Calculated properties

Task: estimate the DFT (r2SCAN) result for Rb2NiSi2O6 (space group C222_1).
Answer: highest spin magnetic moment among all atomic sites 1.660 Bohr magnetons

Task: estimate the PBE+U result for LiCo2P2O8 (space group C2).
Answer: highest spin magnetic moment among all atomic sites 3.040 Bohr magnetons

Task: estimate the hybrid DFT (HSE06) result for CrPtS4 (space group P2/m).
Answer: highest spin magnetic moment among all atomic sites 2.781 Bohr magnetons

Q: What does WC give for Hf2NbTiO8 (space group I-42m)?
A: The highest spin magnetic moment among all atomic sites is 0.753 Bohr magnetons.

Q: What does DFT (PBE) give for Ta2Cr3Si (space group P6_3/mmc)?
A: The highest spin magnetic moment among all atomic sites is 0.000 Bohr magnetons.

Q: What does DFT (r2SCAN) give for Ca2MnAlO5 (space group Ima2)?
A: The highest spin magnetic moment among all atomic sites is 3.730 Bohr magnetons.

Task: estimate the PBE+U result for NaCoSi2O6 (space group C2/c).
Answer: highest spin magnetic moment among all atomic sites 3.120 Bohr magnetons

Q: What does hybrid DFT (HSE06) give for DyRh3C (space group Pm-3m)?
A: The highest spin magnetic moment among all atomic sites is 5.114 Bohr magnetons.

Q: What does PBE+U give for Cs2KCrO3 (space group P2_13)?
A: The highest spin magnetic moment among all atomic sites is 2.850 Bohr magnetons.

Task: estimate the r2SCAN+rVV10 result for Ba3Mn2O8 (space group R-3m) (uniaxially strained by +1.5% along [0001]).
Answer: highest spin magnetic moment among all atomic sites 1.676 Bohr magnetons

Task: estimate the hybrid DFT (HSE06) result for Cu2SnO4 (space group Fd-3m).
Answer: highest spin magnetic moment among all atomic sites 0.699 Bohr magnetons

Task: estimate the DFT (r2SCAN) result for Co2NbOsO7 (space group Cc).
Answer: highest spin magnetic moment among all atomic sites 2.620 Bohr magnetons

Q: What does DFT (r2SCAN) give for ordered Ba0.5Sr0.5Cr2O4 (space group Immm)?
A: The highest spin magnetic moment among all atomic sites is 2.750 Bohr magnetons.

Q: What does DFT (PBEsol) give for CuSeO4 (space group Cmcm) (+1.5% uniaxial strain along [100], other dimensions held)?
A: The highest spin magnetic moment among all atomic sites is 0.631 Bohr magnetons, the E_strain is 1.071 meV per atom and the stress along the uniaxial loading direction (positive for tension) is 2.373 GPa.
When CuSeO4 (Pnma) is measured, the ordered moment is 0.9 μB (for Cu, give or take 0.1, at 7.2 K, by neutron diffraction, on a powder).

Q: What does DFT (r2SCAN) give for NaGeVO5 (space group C2/c)?
A: The highest spin magnetic moment among all atomic sites is 0.000 Bohr magnetons.

Q: What does PBE+U give for inverse trirutile Cr2TeO6?
A: The highest spin magnetic moment among all atomic sites is 2.900 Bohr magnetons.
Experiment gives it an ordered moment of 2.45 μB (for Cr, 4.2 K).

Q: What does DFT (PBE) give for MnO2 (space group P4_2nm) ((001) biaxial strain, ε∥ = +3%, ε⊥ = 0)?
A: The highest spin magnetic moment among all atomic sites is 2.292 Bohr magnetons, the E_strain is 23.20 meV per atom and the average in-plane stress (σxx + σyy)/2 (tensile > 0) is 12.10 GPa.
Measurements on unstrained MnO2 (P42/mnm) find an ordered moment of 2.34 μB (for Mn).

Q: What does DFT (PBEsol) give for KCrSe2 (space group R-3m) ((0001) in-plane biaxial strain of +1.5%)?
A: The highest spin magnetic moment among all atomic sites is 2.883 Bohr magnetons.

Task: estimate the DFT (r2SCAN) result for CoZnO2 (space group P3m1) (remark: not the ground state).
Answer: highest spin magnetic moment among all atomic sites 2.631 Bohr magnetons

Task: estimate the DFT (r2SCAN) result for Na6CuCrF12 (space group R-3).
Answer: highest spin magnetic moment among all atomic sites 2.870 Bohr magnetons

Task: estimate the DFT-LDA result for TiVO4 (space group Cm) (+3% uniaxial strain along [010]).
Answer: highest spin magnetic moment among all atomic sites 0.959 Bohr magnetons

Task: estimate the hybrid DFT (HSE06) result for KNaFeF4 (space group Amm2) (at the lattice parameters of KNaMnF4).
Answer: highest spin magnetic moment among all atomic sites 3.421 Bohr magnetons

Q: What does hybrid DFT (HSE06) give for VSnS4 (space group P2/m) (remark: not the ground state)?
A: The highest spin magnetic moment among all atomic sites is 1.149 Bohr magnetons.

Q: What does DFT (PBE) give for Cs2RuCl6 (space group Fm-3m) (uniaxially strained by +0.75% along [001])?
A: The highest spin magnetic moment among all atomic sites is 1.344 Bohr magnetons.

Task: estimate the DFT (PBE) result for MoFeGe (space group Pnma).
Answer: highest spin magnetic moment among all atomic sites 0.000 Bohr magnetons

Q: What does DFT (PBEsol) give for NiZnTi2O6 (space group R3) (uniaxially strained by -3% along [1-100])?
A: The highest spin magnetic moment among all atomic sites is 1.488 Bohr magnetons, the E_strain is 6.766 meV per atom and the stress along the uniaxial loading direction (positive for tension) is -6.975 GPa.

Q: What does PW91 give for KMnH3 (space group Pm-3m)?
A: The highest spin magnetic moment among all atomic sites is 4.006 Bohr magnetons.

Q: What does hybrid DFT (HSE06) give for NaFeO2 (space group C2/m) ((100) in-plane biaxial strain of +2.4%)?
A: The highest spin magnetic moment among all atomic sites is 4.210 Bohr magnetons.
Measurements on unstrained NaFeO2 (β, Pna21) find an ordered moment of 4.2 μB (for Fe, 290 K).

Task: estimate the DFT (PBEsol) result for LiCrO2 (space group C2/m).
Answer: highest spin magnetic moment among all atomic sites 2.550 Bohr magnetons
In the lab, LiCrO2 (R-3m) shows an ordered moment of 2.68 μB (for Cr, give or take 0.13).

Q: What does hybrid DFT (HSE06) give for TaCrN2 (space group P4/mmm)?
A: The highest spin magnetic moment among all atomic sites is 3.164 Bohr magnetons.

Q: What does PBE+U give for MgCo3V4O12 (space group C2/m)?
A: The highest spin magnetic moment among all atomic sites is 2.670 Bohr magnetons.

Task: estimate the DFT (r2SCAN) result for MnZrO3 (space group R3c).
Answer: highest spin magnetic moment among all atomic sites 4.500 Bohr magnetons